Within the Hubbard-I limit (on PBEsol, with multiplets scaled to measurement), Sm2Co2Ga (space group Immm) is found to have an unoccupied 4f state energy measured from the Fermi energy of 1.12 eV and a lanthanide valence in the Hubbard-I approximation of 3.